Simulation summary

1. ZB indium arsenide, (001) biaxial strain, ε = -2%: r²SCAN+D4 energy relative to the unstrained cell 6.005 meV/atom, mean in-plane stress, positive in tension -1.707 GPa
2. Mg₂Cd₂Zn₃O₇ (magnesium cadmium zinc oxide) (#160), (0001) biaxial strain, ε = -1.2%: PBE volume 13.4 Å³/atom
3. TiSiN2O (Cc), +2.4% biaxial strain in the (001) plane: PBEsol (remark: without LO-TO splitting) top optical phonon 916 cm-1
4. TiNbMo2 (Imm2): WC density of states within about 0.2 eV of the Fermi level 0.836 states/eV per atom
5. barium carbonate (#155): SevenNet-l3i5 (machine-learned potential) energy relative to the Pnma structure 50.80 meV/atom
6. YInGaN₃ (yttrium indium gallium nitride) (#44), keeping the YInAlN₃ lattice: PBEsol calculated smallest direct gap 0.911 eV
7. In2Ga8As5Sb5 (Cm), +1% biaxial strain in the (001) plane: PBEsol volume 27.0 Å³/atom
8. Cu₃AuCl₄ (copper gold chloride) (#139): PBE energy of formation -0.11 eV/atom
9. titanium aluminum carbide 312 MAX phase: revTPSS (remark: doubtful: the average over energy may be far from the value at the Fermi level itself, and can even change the other way) density of states within about 0.4 eV of the Fermi level 0.321 states/eV per atom
10. tin tetrachloride (#215): LDA calculated smallest direct gap 2.300 eV
11. cubic strontium titanate (#221), uniaxial strain ∥ [111]: +1.5%: rigid-ion Morse (force field) energy relative to the unstrained cell 2.516 meV/atom, uniaxial stress, positive in tension 4.440 GPa
12. ε-TiH2 (I4/mmm), +1.6% biaxial strain in the (001) plane, other dimensions held: r2SCAN density of states within about 0.2 eV of the Fermi level 0.304 states/eV per atom, mean Fermi velocity 2.995 10⁵ m/s, energy relative to the unstrained cell 3.373 meV/atom, mean in-plane stress, positive in tension 5.240 GPa
13. WTiO₄ (tungsten titanium oxide) (#65), +2% biaxial strain parallel to (010), zero out-of-plane strain: PBE density of states within about 0.2 eV of the Fermi level 0.692 states/eV per atom, energy relative to the unstrained cell 16.00 meV/atom, mean in-plane stress, positive in tension 11.34 GPa
14. TiS2 (P-3m1), +3% biaxial strain in the (0001) plane: LDA lowest optical phonon at the zone centre (negative if imaginary) 158.1 cm⁻¹
15. Li₂ScTiRh₄ intermetallic (#166): MS2 (remark: doubtful: it includes the strain energy of another functional's geometry) energy of formation -0.55 eV/atom
16. ordered BaZr₀.₅Ti₀.₅Se₃ (#25), under an applied pressure of 6 GPa: r2SCAN (remark: doubtful: the k-mesh, or the interpolation on it, may be too coarse) density of states within about 0.2 eV of the Fermi level 0.076 states/eV per atom
17. Li₂FeO₃ (lithium iron oxide) (#36), (100) biaxial strain, ε = +2%: PBEsol0 calculated smallest direct gap 3.095 eV, largest spin moment on one atom 3.322 μB
18. Sn₂PbZrO₆ (tin lead zirconium oxide) (#225): PBE (remark: doubtful: it includes the strain energy of another functional's geometry) energy of formation -1.47 eV/atom
19. C₂HfSi (#160): PBE lattice constant a 3.310 Å, lattice constant c 16.79 Å, density 7.211 g/cm³, mean distance to the nearest neighbour 1.976 Å
20. Sc₂InN₃ (scandium indium nitride) (#139): PET-OMat-S (machine-learned potential) bulk modulus 179 GPa
21. hexagonal gadolinium oxide (#164), (0001) biaxial strain, ε = +1%: PBEsol strain normal to the (0001) plane -1.199 %
22. S₂Te₂VW (#156): PBE (remark: doubtful: it includes the strain energy of another functional's geometry) energy of formation -0.47 eV/atom
23. chalcopyrite CdSiAs2 (I-42d), +4.5% biaxial strain in the (001) plane: PBE (remark: without LO-TO splitting) top optical phonon 357 cm-1
24. ordered Ta₁.₅Nb₀.₅O₅ (#25), (001) biaxial strain, ε = +0.5%: PBE lattice constant a 3.877 Å, lattice constant b 7.458 Å, lattice constant c 6.215 Å, density 7.354 g/cm³, mean distance to the nearest neighbour 1.945 Å, shortest distance from Ta to its first shell of neighbours 1.928 Å
25. 1T-tantalum diselenide (#164), (0001) biaxial strain, ε = -3%: LDA (remark: without LO-TO splitting) top optical phonon 283 cm-1
26. Mn₃O₈P₂ (#14): PBE+U lattice constant a 5.314 Å, lattice constant b 6.775 Å, lattice constant c 10.13 Å, β of the conventional cell 116.4 °; vs measured: a = 5.234, b = 6.674 Å (diffraction, on the paper's own axes)
27. Al2SiO5 (Cmcm): LDA calculated band gap 5.71 eV; vs measured: Al2SiO5 (Pnma): band gap 9.1 eV (single crystal, XPS valence edge plus core-level electron energy loss onset)
28. Ti₄Co₃Ni₅Sn₄ intermetallic (#215), keeping the V₄Co₃Ni₅Sn₄ lattice: PBE mean distance to the nearest neighbour 2.593 Å, mean distance from the Ti site to its 14 nearest neighbours 2.781 Å
29. Hf₂TiVN₄ (hafnium titanium vanadium nitride) (#99), uniaxial strain ∥ [100]: -3.6%, transverse dimensions constant: PBEsol calculated band gap 0.00 eV
30. HfTi₂V₂N₅ (hafnium titanium vanadium nitride) (#160), (0001) biaxial strain, ε = +1.6%: PBE strain normal to the (0001) plane -1.535 %
31. rocksalt niobium nitride: PBE (remark: doubtful) density of states at the Fermi level 0.435 states/eV per atom
32. SeTeW, 2D sheet, under an in-plane biaxial strain of -1%: Stillinger-Weber (force field) energy relative to the unstrained cell 2.719 meV/atom, mean in-plane stress, positive in tension -1.315 N/m